When tetragonal MnIr4Ge6 in No. 121 is calculated with GGA-PBEsol (remark: not the ground state), the bulk modulus K is 169 GPa.
When tetragonal TiNbSn2As2 in No. 99 (+4.5% (001) biaxial strain) is calculated with GGA-PBEsol, the D(E) averaged from about 0.2 eV below to about 0.2 eV above EF is 0.485 states/eV per atom, the energy relative to the unstrained structure is 55.52 meV atom⁻¹ and the half-trace of the in-plane stress tensor (compression negative) is 9.020 GPa.
We ran PET-MAD-S 1.6 (machine-learned potential) on cubic BN in No. 216 and found that its cell volume per atom is 5.9 A^3/atom. As measured, BN (F-43m) has a volume of 5.91 Å³/atom (diffraction).
We ran r²SCAN+SOC on orthorhombic Ti3Ga3Al2 in No. 47 and found that its enthalpy of formation is -0.48 eV per atom.
We ran SG4 on NaF5 in I41/amd (at 10 GPa) and found that its cell volume per atom is 11.0 A^3/atom.
When Sn3PbTe4 in Pm-3m (at 3 GPa) is calculated with M08-HX, the calculated min. direct gap is 2.469 eV.
We ran GGA-PBEsol on tetragonal Pb3SnSe4 in No. 121 (lattice fixed to that of Cd3SnSe4) and found that its D(E) averaged from about 0.2 eV below to about 0.2 eV above EF is 0.427 states/eV per atom.
When rhombohedral TiZrSnS6 in No. 148 (ordered, space group R-3, 0% unlike pairs) is calculated with rev-vdW-DF2, the ΔE relative to the R3 configuration is -7.278 meV atom⁻¹.
We ran DFT-LDA on triclinic SrMoW5S8 in No. 1 and found that its D(E) averaged from about 0.4 eV below to about 0.4 eV above EF is 0.419 states/eV per atom.
When orthorhombic MnZr3O in No. 63 is calculated with DFT-LDA (remark: doubtful: it includes the strain energy of another functional's geometry), the enthalpy of formation is -1.37 eV per atom.
When tetragonal Sc2FeAl4Si2 in No. 139 is calculated with DFT-LDA, the cell volume per atom is 15.8 A^3/atom.
We ran PBEsol+DMFT on HfNb3Co8Al4 in Pm-3m and found that its largest local d moment surviving at long times in the paramagnet is 0.506 μB, its instantaneous d-shell moment (maximum over sites) is 1.702 μB and its quasiparticle mass enhancement is 1.944.